crystal; symmetry; case; functional; remark; result; expt.
Cd₄SeSTe₂; Aem2; -; HSE06 hybrid DFT; -; formation energy -0.66 eV/atom; -
RbLaNiO₃; C2/m; -; r2SCAN meta-GGA; -; max. atomic spin moment ms 0.020 Bohr magnetons; -
Fe₆InGe; P4/mmm; +3% shear strain between [110] and [001]; PBEsol+DMFT; -; "largest lasting magnetic moment of any d shell in the paramagnetic regime 1.914 Bohr magnetons; maximum short-time (τ = 0) d-shell moment 2.372 Bohr magnetons"; -
Sc₄AsSe₃; I4/mmm; -; r2SCAN meta-GGA; -; volume 20.4 Å^3/atom; -
Ni₃CuSn₃; Cm; -; HSE06 hybrid DFT; -; calculated bandgap energy 0.00 eV; -
Ca₃As₂; P6₃/mmc; -; GGA-PBEsol; -; formation energy -1.03 eV/atom; -
hexagonal Mn₃Sn; -; -; r2SCAN+rVV10; -; volume 16.2 Å^3/atom; volume 15.77 Å³/atom (diffraction)
NpBr₃; P6₃/m; +0.8% biaxial strain in the (0001) plane; r2SCAN meta-GGA; -; volume 30.6 Å^3/atom; unstrained NpBr3 (P63/m): volume 29.73 Å³/atom (diffraction)
K₃Mg₂F₇; I4/mmm; -3% biaxial strain in the (001) plane, other dimensions held; PET-OMAD-S (machine-learned potential); -; "elastic strain energy 12.40 meV/atom; direction-averaged in-plane stress σip (positive for tension) -5.198 GPa"; -
C₁₂H₁₁Cl₃CoN₆; P1̄; at 1 GPa; SCAN0; -; magnetic moment per atom 0.09 Bohr magnetons per atom; -
LuMn₂Sn₂; I4/mmm; -; vdW-DF2; not the ground state; "average DOS within approximately ±0.2 eV of the Fermi level 0.934 states/eV per atom; spin polarization P close to the Fermi level -42.37 %; max. atomic spin moment ms 3.519 Bohr magnetons"; -
CeTeF; P6₃/mmc; -; TM; -; "average DOS within approximately ±0.2 eV of the Fermi level 1.947 states/eV per atom; spin polarization P close to the Fermi level 99.54 %; max. atomic spin moment ms 0.957 Bohr magnetons"; -
Bi₃O₄Cl; P4/mmm; -; r2SCAN meta-GGA; -; volume 17.5 Å^3/atom; Bi3O4Cl (C2/c): volume 18.66 Å³/atom (293 K, diffraction)
cubic Mn₃Ga; Fm3̄m; +1% biaxial strain in the (111) plane; DFT-LDA; -; magnetic moment per atom 0.03 Bohr magnetons per atom; Mn3Ga (cubic D0_3, Fm-3m): saturation moment per atom 0.133 μB (film, 300 K, on V-buffered MgO, possible atomic disorder)
Co4NiPt4Cu; Cm; -; GGA-PBEsol; -; "minimum distance from Ni to its nearest neighbors 2.527 Å; maximum first-shell Ni–neighbour separation r_max 2.776 Å"; -
Ti₃VS₆; R3̄; -; PBEsol+SOC; -; magnetic moment per atom 0.18 Bohr magnetons per atom; -
Ga₂Al₆N₄Sb₃As; Cm; -; HSE06 hybrid DFT; -; calculated bandgap energy 0.00 eV; -
Li4UO5; I4/m; +2.25% biaxial strain in the (001) plane, other dimensions held; r2SCAN meta-GGA; -; static dielectric constant 17.9; -
Sb₄AlP₅; I4̄m2; -; r2SCAN meta-GGA; -; average DOS within approximately ±0.2 eV of the Fermi level 0.333 states/eV per atom; -
HgGa2Te2Se2; P1; -; DFT-LDA; -; calculated bandgap energy 0.64 eV; -
alpha-NbO₂; I4₁/a; -1% biaxial strain in the (001) plane; MACE-MPA-0 (machine-learned potential); -; lowest zone-centre optic mode frequency (negative when imaginary) 66.98 cm-1; -
Ni₄In₃Sn₃; P3m1; -; PET-OMat-S (machine-learned potential); -; "elastic stiffness coefficient c44 48.17 GPa; isotropic Poisson ratio (VRH) 0.354; isotropic aggregate VP 3.912 km s⁻¹; shear sound speed (polycrystalline) 1.860 km s⁻¹; Debye temperature derived from elastic moduli 232.8 K"; -
NpP; P6̄m2; -; SevenNet-0 (machine-learned potential); -; formation energy -0.67 eV/atom; -
SrCaSn₂O₆; P4/mmm; -; HSE06 hybrid DFT; -; "E_onset (α = 10 μm⁻¹) 5.522 eV; reflectance R at λ = 589 nm 9.427 %; refractive index at a wavelength of 589 nm 1.886; optical constant k at λ = 589 nm 0.000; refractive index at a wavelength of 193 nm 2.231; optical constant k at λ = 193 nm 0.198"; -
MnZn₁₂; Im3̄; -; SevenNet-l3i5 (machine-learned potential); without LO-TO splitting; ω_max(Γ) 226 cm-1; -
Cr2AgS4; Fd-3m; spins parallel; r2SCAN meta-GGA; -; magnetic moment per atom 0.74 Bohr magnetons per atom; -
HfW₂Se₄Te₂; P3m1; -; rVV10; -; average DOS within approximately ±0.2 eV of the Fermi level 0.388 states/eV per atom; -
PdCuPSeS; Cmc2₁; -; SevenNet-0 (machine-learned potential); doubtful: it relaxed to a cell whose proportions differ from the given one's by over 8%; volume 18.6 Å^3/atom; -
SrVSbO6; P1; -; r2SCAN0; -; median energy of optical transitions 9.180 eV; -
Ga₂Te₅; Cmc2₁; +0.8% uniaxial strain along [100]; r2SCAN+D3(BJ); -; "elastic strain energy 0.379 meV/atom; uniaxial stress (+ tensile, − compressive) 0.472 GPa"; -
SeO₂; Pmc2₁; -; HSE06+BSE; -; median energy of optical transitions 7.277 eV; -
Sn2PbBi2; I4/mmm; -; PET-OMat-S (machine-learned potential); -; volume 32.6 Å^3/atom; -